Computed values

- trigonal Hf2 S4 Se2 Ti1 (space group P3m1): r2SCAN+D3(BJ) volume per atom 22 A^3/atom
- rhombohedral Co3 Hf2 Ir1 (space group R-3m): DFT (LDA) net magnetization 0.4 μB/atom
- CoPdSi (space group F-43m), on the lattice of IrPdSi: DFT-PBEsol computed VBM–CBM gap 0.0 eV
- trigonal ordered InP$_{0.875}$As$_{0.125}$ (space group P3m1): PET-OMat-S (machine-learned potential) heat of formation -0.2 eV/atom
- orthorhombic Pd3 Ta1 (space group Pmmn): rMS-RPBEl (remark: doubtful: it includes the strain energy of another functional's geometry) heat of formation -0.5 eV/atom; vs lab value: Pd3 Ta1 (I4/mmm): formation enthalpy = -0.3742 eV/atom (direct synthesis calorimetry at 1473 K)
- tetragonal Cs3 I2 N6 Rb1 (space group P4): DFT-r2SCAN (remark: without LO-TO splitting) top zone-centre optical mode 2097 cm-1
- tetragonal Cd1 Na1 Rb1 Te2 (space group I-4m2): DFT-PBEsol (remark: without LO-TO splitting) top zone-centre optical mode 216 cm-1
- KCuCl2 (space group I-42d): DFT-PBEsol heat of formation -1.2 eV/atom